First-principles data

* CrCuSeTe (space group P3m1): DFT-PBEsol DOS within ~0.2 eV of EF 0.269 states/eV per atom, Fermi-surface average of vF 3.369 10⁵ m/s, spin polarization near the Fermi level 66.45 %, largest local spin magnetic moment μ_spin 2.928 Bohr magnetons
* ZrTi3Si4 (space group Pm), at 2 GPa: DFT (LDA) DOS within ~0.2 eV of EF 0.295 states/eV per atom
* InGa3Se3S (space group P3m1), under 6 GPa: GW (G0W0 from PBEsol) theoretical band gap Eg 1.3 eV
* B1 lithium chloride, +4.5% biaxial (110) strain at constant perpendicular cell length: PBE+D4 (remark: doubtful) reciprocal of the direction-averaged inverse hole effective mass 1.194 mₑ
* Ga2AlAs2Sb (space group I-4m2), (001)-plane biaxial strain: +0.5%: DFT-PBE strain energy Es 0.348 meV atom⁻¹, mean in-plane normal stress in the tension-positive convention 0.471 GPa
* ordered Sn0.5Si0.5O2 (space group Pc), (001)-plane biaxial strain: +4.5%: DFT (r2SCAN) longest O bond length in the first coordination shell 1.628 Å, out-of-plane strain ε⊥ for the (001) orientation -2.100 %
* tetragonal tungsten disilicide (space group I4/mmm), -1.5% biaxial (100) strain at constant perpendicular cell length: revPBE (remark: without LO-TO splitting) maximum zone-center phonon frequency (no LO-TO splitting) 465 cm-1 [expt.: WSi2 (I4/mmm): highest zone-centre phonon = 450 cm⁻¹ (film, Raman scattering)]
* zinc-blende Si0.5Ge0.5, +1.12% shear deformation between [110] and [001]: Tersoff (force field) (remark: without LO-TO splitting) maximum zone-center phonon frequency (no LO-TO splitting) 449 cm-1 [expt.: Si0.5Ge0.5 (diamond-type random alloy, Fd-3m): highest zone-centre phonon = 490 cm⁻¹ (film, 300 K, Raman scattering)]
* scandium aluminate (space group Cm): MACE-MPA-0 (machine-learned potential) min. optical phonon freq. at Γ (imag. as negative) 51.12 cm-1
* PdNb2S3Se3 (space group Cm), uniaxially strained by -0.8% along [010]: vdW-DF2 theoretical band gap Eg 0.0 eV
* InS (space group C2/m): DFT (LDA) theoretical lowest direct band-gap energy E_dir 1.480 eV [expt.: InS (orthorhombic, Pnnm): smallest direct gap = 2.58 eV (single crystal, 10 K, optical absorption)]
* ZnAlGaSe4 (space group I-4): DFT (r2SCAN) electron band mass 0.20 mₑ
* BaCdVO4 (space group I4mm): DFT (LDA) DOS within ~0.2 eV of EF 0.435 states/eV per atom, spin polarization near the Fermi level 66.60 %, largest local spin magnetic moment μ_spin 0.639 Bohr magnetons
* SbGaSe2Te, two-dimensional crystal, biaxial strain ε∥ = -0.5%: DFT-PBEsol average distance from each atom to its closest neighbor 2.742 Å, thickness between the outermost atoms 6.599 Å, shortest Sb–neighbor distance in the first coordination shell 2.908 Å, longest Sb bond length in the first coordination shell 2.924 Å
* Sn6S5Se (space group Amm2), under 0.5 GPa: DFT-PBEsol longest Se bond length in the first coordination shell 2.940 Å, ΔV/V -1.181 %
* FeNiO2 (space group P3m1): DFT-PBE (remark: doubtful) DOS within ~0.4 eV of EF 0.960 states/eV per atom, spin polarization near the Fermi level -55.80 %